First-principles data

formula & space group & system & theory & remark & result & experimental value \\
\hline
Ba2AsTaS6 & R-3 & - & GGA-PBE & doubtful & directionally averaged hole effective mass (harmonic mean) 1.057 mₑ & - \\
IrPtSi2 & Pmc21 & - & GGA-PBE & - & mean atomic volume 14.9 Å³ per atom & - \\
niobium disulfide (NbS2) & - & free-standing 2D crystal & r²SCAN & - & density of states N(E) averaged over approximately EF ± 0.2 eV 0.889 states/eV per atom & - \\
indium(III) chloride (InCl3) & - & free-standing 2D crystal, using the InBr3 cell parameters & GGA-PBEsol & - & CBM depth below vacuum 4.68 eV & - \\
molybdenum sulfide selenide (MoSeS) & P-3m1 & -1.6% equibiaxial strain in (0001) & DFT-LDA & doubtful & directionally averaged hole effective mass (harmonic mean) 0.871 mₑ & - \\
YTaSe4 & P-6m2 & - & PET-OMat-S (machine-learned potential) & doubtful: it includes the strain energy of another functional's geometry & heat of formation -0.90 eV per atom & - \\
ordered Cd0.5Zn0.5O & P3m1 & - & r²SCAN & - & heat of formation -1.35 eV per atom & - \\
Pb2ZrSnO6 & Pmm2 & +1.5% strain along [100], no Poisson relaxation & mBJ & - & average electron effective mass 0.39 mₑ & - \\
barium iron tantalate (Ba2FeTaO6) & P4/mmm & - & GGA-PBEsol & not the ground state & density of states N(E) averaged over approximately EF ± 0.2 eV 0.244 states/eV per atom; spin polarization P close to the Fermi level -49.99 %; highest spin moment of any atom 3.298 Bohr magnetons & - \\
RuNiGeSi & P21 & - & PW91 & - & mean atomic volume 13.1 Å³ per atom & - \\
MnFeNi & P3m1 & -2.25% uniaxial strain along [0001] & GGA-PBE & - & density of states N(E) averaged over approximately EF ± 0.2 eV 1.249 states/eV per atom; avg. Fermi velocity vF 2.851 10⁵ m/s; strain energy per atom 8.996 meV/atom; tension-positive uniaxial stress -11.63 GPa & - \\
BaSrAl7Ge & P4mm & - & PET-OMat-S (machine-learned potential) & - & mean atomic volume 22.9 Å³ per atom & - \\
W3Mo5N8 & P-6m2 & at 8 GPa & r²SCAN & - & density of states N(E) averaged over approximately EF ± 0.4 eV 0.351 states/eV per atom & - \\
In2Ga2AsBi3 & R3m & - & GGA-PBE & - & heat of formation -0.03 eV per atom & - \\
CoCuAl & I4mm & - & GGA-PBEsol & - & heat of formation -0.22 eV per atom & - \\
barium aluminum tantalate (Ba2AlTaO6) & P4/mmm & - & GGA-PBEsol & doubtful & average electron effective mass 0.40 mₑ & - \\
HfCuAl & F-43m & - & GGA-PBEsol & doubtful & bulk modulus K 140 GPa & - \\
ordered Cd0.25Hg0.25Zn0.5Se & P3m1 & +1% equibiaxial strain in (0001) & PET-OMAD-S (machine-learned potential) & - & strain energy per atom 1.493 meV/atom; direction-averaged in-plane stress σip (positive for tension) 0.913 GPa & - \\
Nb3Mo3PtAl & Pmm2 & - & rSCAN & doubtful: it includes the strain energy of another functional's geometry & heat of formation -0.26 eV per atom & - \\
tungsten ditelluride (WTe2) & - & free-standing 2D crystal & GGA-PBE & - & valence band maximum below the vacuum level 4.69 eV & - \\
LaBN2 & P-1 & - & HSE06@PBE & - & computed VBM–CBM gap 3.44 eV & - \\
MgPbSSe & P3m1 & - & GGA-PBEsol & - & computed VBM–CBM gap 0.98 eV & - \\
CsCl-type MnZn & - & - & LDA (VWN) & - & magnetic moment per atom 0.00 μ_B/atom & - \\
anatase titanium dioxide & - & - & r²SCAN & - & computed Eg (direct) 2.865 eV & smallest direct gap 3.5 eV (anatase) \\
Li2Co3TaO8 & R-3m & under uniaxial strain of +1% in the [0001] direction & GGA-PBEsol & - & directionally averaged hole effective mass (harmonic mean) 2.528 mₑ; strain energy per atom 0.519 meV/atom; tension-positive uniaxial stress 2.023 GPa & - \\
BaAl2TiO6 & P4/mmm & - & GGA-PBE & - & mass per unit volume 5.224 g/cc; nearest-neighbor distance averaged over all atoms 2.005 Å; cell parameter a 3.772 Å; c-axis lattice parameter 7.489 Å; average nearest-neighbor distance at the 12-coordinate Ti site 2.525 Å & - \\
NaPF4 & R-3m & - & GGA-PBE & - & mean atomic volume 12.3 Å³ per atom & - \\
B4N3P & Imm2 & - & DFT-LDA & doubtful & directionally averaged hole effective mass (harmonic mean) 0.450 mₑ & - \\
ordered Ga0.5Al0.5As0.25Sb0.75 & R3m & under uniaxial strain of -1.5% in the [0001] direction & GGA-PBEsol & without LO-TO splitting & ω_max(Γ) 335 cm⁻¹ & - \\
niobium phosphide (NbP) & P-6m2 & +1.5% equibiaxial strain in (0001) & MS2 & - & computed VBM–CBM gap 0.00 eV & unstrained NbP (non-centrosymmetric tetragonal, I41md): band gap 0 eV (metallic, no gap) \\
indium fluoride (InF3) & Pnma & using the BiF3 cell parameters & GGA-PBEsol & - & computed VBM–CBM gap 2.65 eV & unstrained InF3 (R-3c): band gap 8.2 eV \\
aluminum phosphate (AlPO4) & I-4 & under uniaxial strain of -1.2% in the [110] direction & GLLB-SC & - & directionally averaged hole effective mass (harmonic mean) 5.484 mₑ & - \\